DFT results

1. La2Au6Zn (space group P-3m1, no. 164): r²SCAN+rVV10+SOC mean atomic volume 21.0 A^3/atom
2. SiO2 (silicon(IV) oxide) (space group P21/c, no. 14), (100) in-plane biaxial strain of -0.75%: PBEsol mean atomic volume 16.2 A^3/atom [observed: unstrained SiO2 (P3121): volume = 12.58 Å³/atom (diffraction)]
3. TiSn3O8 (space group Immm, no. 71): HSE06 mean atomic volume 11.6 A^3/atom
4. MgAl2O4 spinel (space group Fd-3m), +0.75% uniaxial strain along [111]: rigid-ion Morse (force field) mean atomic volume 9.4 A^3/atom [observed: unstrained MgAl2O4 (Fd-3m): volume = 9.87 Å³/atom (diffraction)]
5. Rh5RuAl6 (space group Cmmm, no. 65): r²SCAN+rVV10 mean atomic volume 13.1 A^3/atom
6. RuO2 (ruthenia) (space group C2/m, no. 12), (001) in-plane biaxial strain of +1%: GFN1-xTB (tight binding) mean atomic volume 11.3 A^3/atom [observed: unstrained RuO2 (P42/mnm): volume = 10.46 Å³/atom (diffraction)]
7. Mo5Ag3Ni2 (space group Cm), at 10 GPa: r2SCAN mean atomic volume 14.4 A^3/atom
8. Cu2Se3 (space group R-3m): LDA mean atomic volume 16.9 A^3/atom
9. BaPtPb (space group P213, no. 198): r2SCAN mean atomic volume 32.1 A^3/atom
10. CdZnSnO4 (space group Pmma): r2SCAN mean atomic volume 12.9 A^3/atom
11. LiS (dilithium disulfide) (space group P63/mmc, no. 194): PBEsol mean atomic volume 16.0 A^3/atom
12. Nb2Re2S5Te3 (space group P3m1), +1% biaxial strain in the (0001) plane: r²SCAN+D3(BJ) mean atomic volume 20.9 A^3/atom
13. Hf4CdGaN2 (space group P-6m2, no. 187): PBEsol mean atomic volume 15.7 A^3/atom
14. V5Te4 (space group I4/m, no. 87): PET-OMat-S (machine-learned potential) mean atomic volume 20.8 A^3/atom
15. HfAlGe (space group Cmcm, no. 63), (001) in-plane biaxial strain of +0.75%: r2SCAN mean atomic volume 17.8 A^3/atom
16. V5Si (space group Cmmm, no. 65), (001) in-plane biaxial strain of +1%: PET-MAD-S 1.6 (machine-learned potential) mean atomic volume 13.3 A^3/atom